First-principles data

Crystal	Space group	System	measured	Theory	Remark	Result
spinel ZnRh₂O₄	-	fixed MnRh₂O₄ cell	ZnRh2O4 (Fd-3m): optical gap = 2.1 eV (absorption onset, p-type)	PBEsol	-	calculated energy band gap 0.81 eV
PdReTe4	P-3m1	-	-	LDA	-	near-Fermi-level density of states (DOS, window half-width ≈ 0.2 eV) 0.900 states/eV per atom
rhombohedral HfSiC₂	R3m	-	-	SCAN	-	cell volume per atom 13.0 Å³/atom
trigonal Sn₄S₃SeTe₄	P3m1	+5.4% shear, axes [112̄0] and [11̄00]	-	PBE+D3(BJ)	-	strain energy per atom 3.393 meV atom⁻¹; tangential stress 0.671 GPa
trigonal Sn₂Si₄CGe₅	P3m1	-	-	PET-OMat-S (machine-learned potential)	without LO-TO splitting	highest Γ-point phonon frequency 716 cm-1
hexagonal CrNb₃C₂N₂	P6̄m2	-	-	PBE	not the ground state	ΔHf -0.53 eV per atom
cubic Cd₃ZnS₄	P4̄3m	at 3 GPa	-	r2SCAN	-	cell volume per atom 22.7 Å³/atom
tetragonal PdFeCo₃Ni₃	P4mm	-	-	LDA	doubtful: it includes the strain energy of another functional's geometry	ΔHf 0.09 eV per atom
orthorhombic Cr₂BiBr₂I	Pmm2	-	-	rev-vdW-DF2	doubtful: the k-mesh, or the interpolation on it, may be too coarse	net magnetic moment μ 1.10 Bohr magnetons per atom
rhombohedral ZrTiGe₂	R3̄m	ε = +1.6% along [0001], all other strain components zero	-	LDA	-	near-Fermi-level density of states (DOS, window half-width ≈ 0.2 eV) 0.298 states/eV per atom
monoclinic Al₈Te₃Se₃S₂	Pm	-	-	r2SCAN+D3(BJ)	-	crystallographic density Dx 3.535 g/cm^3; average nearest-neighbor distance ⟨dNN⟩ 2.460 Å; unit-cell edge length a 6.608 Å; b 3.826 Å; β angle of the conventional unit cell 90.78 °; average nearest-neighbor distance at the 4-coordinate Al site 2.514 Å
cubic perovskite NdAlO₃	-	-	-	PBE	-	near-Fermi-level density of states (DOS, window half-width ≈ 0.2 eV) 1.377 states/eV per atom; spin polarization ratio near the Fermi energy 100 %; max. atomic spin moment ms 2.858 μB
vacancy-ordered double perovskite Cs₂HfCl₆	-	+3% biaxial (110) strain at constant perpendicular cell length	unstrained Cs2HfCl6 (Fm-3m): optical gap = 5.6 eV (powder, photoluminescence excitation maximum of the intrinsic 375 nm emission)	PBEsol	-	calculated energy band gap 4.15 eV
rhombohedral BaTiO₃	-	-	volume = 12.84 Å³/atom (diffraction)	rigid-ion Morse (force field)	doubtful	cell volume per atom 12.8 Å³/atom
monoclinic AgHgAsS₃	Cc	-4.5% biaxial (001) strain at constant perpendicular cell length	-	PBEsol	-	strain energy per atom 32.32 meV atom⁻¹; half-trace of the in-plane stress tensor (compression negative) -5.862 GPa
trigonal Hf₂ZrSSe₅	P3m1	+1.6% biaxial (0001) strain at constant perpendicular cell length	-	vdW-DF-C09	-	strain energy per atom 5.905 meV atom⁻¹; half-trace of the in-plane stress tensor (compression negative) 2.314 GPa
tetragonal GeSiO₄	I4₁md	-	-	GW (G0W0 from PBE)	-	calculated Eg^dir 5.057 eV
wurtzite ZnO	P63mc	+1.5% uniaxial strain along [11-20], other dimensions held	ZnO (P63mc): highest zone-centre phonon = 552 cm⁻¹ (the silent B1 mode, at 10 K, by inelastic neutron scattering, on a single crystal)	PBE+D3	without LO-TO splitting	highest Γ-point phonon frequency 511 cm-1
Hf2ZrTiS8	P2/m	+3.38% shear strain between [010] and [001]	-	LDA	-	calculated Eg^dir 0.182 eV
orthorhombic Na₂FBr	Pmmn	-2.4% biaxial strain parallel to (100)	-	PBE	-	cell volume per atom 19.5 Å³/atom
monoclinic Ta₃WC₄	C2/c	uniaxially strained by +1.6% along [100]	-	PBEsol	-	near-Fermi-level density of states (DOS, window half-width ≈ 0.4 eV) 0.329 states/eV per atom
rhombohedral Al₄AsSb₃	R3m	-	-	PBE0	-	calculated Eg^dir 1.784 eV
rhombohedral MgInAlO₄	R3m	at 3 GPa	-	PBEsol	-	unit-cell edge length a 3.266 Å; c 25.02 Å; crystallographic density Dx 4.958 g/cm^3; average nearest-neighbor distance ⟨dNN⟩ 1.933 Å; minimum first-shell coordination distance d_min of Mg 1.949 Å; maximum distance from Mg to its first-shell neighbors 1.972 Å
monoclinic WCr₂B₃	C2/m	-	-	PBE+rVV10L	-	near-Fermi-level density of states (DOS, window half-width ≈ 0.4 eV) 0.619 states/eV per atom
hexagonal close-packed Ru	-	at 16 GPa	-	PBEsol	-	volumetric change -4.058 %
monoclinic InGa₅N₆	Cm	-1% biaxial strain parallel to (001)	-	PBEsol	-	cell volume per atom 11.8 Å³/atom
InGaAlP3	Imm2	-	-	PBE	-	cell volume per atom 22.6 Å³/atom
tetragonal Pt₂CuAl	P4/mmm	uniaxially strained by +1.2% along [001]	-	EAM (force field)	doubtful: it relaxed to a cell whose proportions differ from the given one's by over 8%	frequency of the lowest Γ-point optical mode (negative values denote imaginary frequencies) 100.4 cm-1
trigonal InGaPAs	P3m1	-2.4% biaxial strain parallel to (0001)	-	PBEsol	-	lattice strain perpendicular to the (0001) planes 1.167 %
tetragonal BaSrNb₂O₆	P4/mmm	+2.25% shear, axes [110] and [001]	-	SevenNet-l3i5 (machine-learned potential)	-	strain energy per atom 1.199 meV atom⁻¹; tangential stress 1.218 GPa
orthorhombic Co₂Pt₃PdNi₂	Pmm2	-	-	LDA	-	net magnetic moment μ 0.83 Bohr magnetons per atom
cubic AsTe	Fm3̄m	-	-	rev-vdW-DF2	-	cell volume per atom 26.7 Å³/atom